Simulation summary

The (101) face of SrNi2Ge2 in I4/mmm (7.7 Å film) was studied in r2SCAN+rVV10, where its electron work function equals 4.42 eV.

The (110) surface of Pt2CuZn in Fm-3m (8.5 Å film) was studied in PBE, where its electron work function equals 5.06 eV.

The (100) face of sodium iron arsenide in P4/nmm (9.8 Å film) was studied in PBE (remark: doubtful), where its electron work function equals 3.40 eV. In the lab, NaFeAs (P4/nmm) shows a work function of 2.45 eV (on the (001) face, by laser photoemission, on a cleaved crystal).

Within r2SCAN, the (001) surface of V2B3 in Cmcm (7.5 Å film) is found to have an electron work function of 4.73 eV.

The (10-10) face of Pt2Al3 in P-3m1 (10.9 Å film) was studied in LDA, where its electron work function equals 4.65 eV.

The (100) face of RuNiAl3 in I4mm (10.7 Å film) was studied in PBEsol, where its electron work function equals 4.16 eV.

A (100) slab of rhodium germanide (about 9 Å thick, with Si for the outermost Ge) was studied in PBE, where its electron work function equals 4.87 eV.

The (111) face of fcc nickel (12.2 Å film) was studied in RPBE, where its electron work function equals 4.89 eV. Experiment gives the (111) surface of Ni (Fm-3m) a work function of 5.35 eV (fcc, (111) face).